Calculated properties

* ordered In0.5Ga0.5BP2 (space group Amm2): PBEsol bulk modulus 107 GPa
* W2MoSi2C5 (space group P3m1): r²SCAN lowest optical phonon at the zone centre (negative if imaginary) 52.88 cm⁻¹
* Fe3Ni3Zn2C2 (space group Fmmm): PBEsol bulk modulus 223 GPa
* BaLa3Pd (space group Pm-3m), fixed BaSr3Pd cell: WC density of states within about 0.2 eV of the Fermi level 2.338 states/eV per atom
* CdPb2Se3 (space group P-3m1): PBEsol elastic constant C13 46.84 GPa, elastic constant C33 82.17 GPa, elastic constant C44 30.51 GPa, Poisson's ratio (Hill average) 0.324, longitudinal speed of sound in a polycrystal 3.356 km/s, transverse speed of sound in a polycrystal 1.713 km/s
* Ba6GeO8 (space group Fm-3m): PBEsol (remark: without LO-TO splitting) highest zone-center phonon frequency 451 cm-1
* NaLiTeO4 (space group I-4), +0.8% uniaxial strain along [110]: r²SCAN volume 16 Å³/atom
* NbVO5 (space group Pmn21): HSE06+D3(BJ) hole mass (harmonic mean over directions) 2.079 m_e, shear modulus (Hill average) 46.98 GPa, Young's modulus (Hill average) 125.2 GPa, highest zone-centre vibration of the computed cell 1054 cm⁻¹, Poisson's ratio (Hill average) 0.332, longitudinal speed of sound in a polycrystal 6.722 km/s
* V3InO6 (space group R3): r²SCAN formation energy -2.4 eV/atom
* In4NAs3 (space group Pmm2): HSE03+SOC theoretical band gap 0.0 eV
* PtAlF6 (space group C2/m): HSE06 (remark: doubtful: it includes the strain energy of another functional's geometry) formation energy -2.3 eV/atom
* B1 ZnO, -1% [111] uniaxial strain: r²SCAN static dielectric constant 24; vs experiment: unstrained ZnO (P63mc): static permittivity 8.8 (298 K)
* Ba2Sc2O5 (space group P4/mmm), P = 6 GPa: CHGNet 0.3.0 (machine-learned potential) volume 15 Å³/atom
* LuZr2N3 (space group I4/mmm): MACE-MPA-0 (machine-learned potential) bulk modulus 229 GPa
* TaNb3Mo3Pt (space group Pmmm): r2SCAN+D3(BJ)-ATM density of states within about 0.4 eV of the Fermi level 0.671 states/eV per atom, energy of mixing from Nb4Mo3Pt and Ta4Mo3Pt in the Pmmm structure -0.716 meV/atom
* LaPdGa2Al4 (space group P4/mmm): PET-MAD-S 1.6 (machine-learned potential) lowest optical phonon at the zone centre (negative if imaginary) 74.89 cm⁻¹
* Ta2Mo4C3N3 (space group P3m1): r²SCAN density of states within about 0.4 eV of the Fermi level 0.368 states/eV per atom
* Ca6PtAg (space group Amm2): r2SCAN+SOC formation energy -0.4 eV/atom
* Ti3Ni2PdGe3 (space group Amm2): HSEsol theoretical band gap 0.0 eV
* Nb2CuCS2 (space group P3m1): LDA (VWN) density of states within about 0.2 eV of the Fermi level 0.277 states/eV per atom
* rhombohedral LaAlO3 (space group R-3c): r2SCAN+D3(BJ)-ATM lowest optical phonon at the zone centre (negative if imaginary) 32.34 cm⁻¹, mean electronic relative permittivity 4.403, long-wavelength refractive index (mean over directions) 2.098, birefringence (extraordinary less ordinary index) -0.011; vs experiment: electronic permittivity 4.51 (perovskite, single crystal, FTIR reflectivity with factorized TO-LO fit), refractive index 2 (at 1240 nm, spectroscopic ellipsometry)
* WIr2Ni (space group I4/mmm): r²SCAN density 18.99 g/cm³, mean distance to the nearest neighbour 2.668 Å, lattice constant a 3.854 Å, lattice constant c 7.382 Å, mean distance from the Ir site to its 12 nearest neighbours 2.687 Å
* MgGeN2 (space group P3m1): HSE06 theoretical band gap 1.5 eV; vs experiment: MgGeN2 (Pna21): band gap 4.28 eV (film, optical transmittance)
* VMo2 (space group C2/m): MS-B86bl (remark: doubtful: it includes the strain energy of another functional's geometry) formation energy -0.1 eV/atom
* Mn2PtGe (space group P4/mmm), -3.6% [100] uniaxial strain: r²SCAN density of states within about 0.2 eV of the Fermi level 0.502 states/eV per atom, mean Fermi velocity 5.001 10⁵ m/s, spin polarisation near the Fermi level 12.60 %, largest spin moment on one atom 3.980 μB, energy relative to the unstrained cell 5.844 meV/atom, uniaxial stress, positive in tension -3.539 GPa
* NbAu (space group Cmme): r²SCAN density of states within about 0.2 eV of the Fermi level 0.621 states/eV per atom, mean Fermi velocity 5.267 10⁵ m/s, Drude plasma energy (mean over directions) 6.321 eV, resistivity times mean free path, ρλ (mean over directions) 8.567 10⁻¹⁶ Ω m²
* LiAgO (space group F-43m): MS-PBEl volume 13 Å³/atom
* ordered Mg0.25Cd0.25Zn0.5S (space group P-42m), under biaxial strain of +2% in the (001) plane: PBEsol+D3(BJ) volume 21 Å³/atom
* HfTi2S3 (space group P-62c): HSE06 longitudinal speed of sound in a polycrystal 6.726 km/s, transverse speed of sound in a polycrystal 4.020 km/s, elastic Debye temperature 531.8 K
* ordered Ga0.5Al0.5N (space group R-3m), P = 8 GPa: HSE06 volume 9 Å³/atom
* CsSnI3 (space group I4/mcm): LDA (remark: without LO-TO splitting) highest zone-center phonon frequency 119 cm-1
* CsSnGaF6 (space group P1), -1.2% uniaxial strain along [001]: LDA energy relative to the unstrained cell 0.104 meV/atom, uniaxial stress, positive in tension -0.150 GPa